TiGe (P4/mmm, no. 123) by rev-vdW-DF2 (remark: doubtful: it includes the strain energy of another functional's geometry) → ΔH_f -0.03 eV/atom
Ti2HfC2N (P3m1, no. 156) by RPA@r²SCAN → ΔH_f -1.25 eV/atom
SnBiSe3 (R-3) by r²SCAN+D3(BJ) → ΔH_f -0.38 eV/atom
ZnFeRuY2 (Imm2, no. 44) by GGA-PBEsol → ΔH_f -0.21 eV/atom
LaPd3Si (P4mm) by r²SCAN → ΔH_f -0.92 eV/atom
IrY2Si (Amm2, no. 38) by mBEEF (remark: doubtful: it includes the strain energy of another functional's geometry) → ΔH_f -0.88 eV/atom
Na2BeSiSe4 (I-4, no. 82) by LDA → ΔH_f -0.81 eV/atom
InB2As2Sb (Imm2) by r²SCAN → ΔH_f 0.15 eV/atom
CuTi2 (P2_1/m, no. 11) by GGA-PBEsol → ΔH_f -0.07 eV/atom; vs measured: CuTi2 (I4/mmm): formation enthalpy -24.6 kJ/mol (calorimetry)
Ga3SrSi (I4mm, no. 107) by PBEsol+D3(BJ) → ΔH_f -0.43 eV/atom
Ba2Sb (Fm-3m, no. 225) by r²SCAN → ΔH_f -1.07 eV/atom
MgPb3Se2Te2 (R3m, no. 160) by r²SCAN → ΔH_f -0.71 eV/atom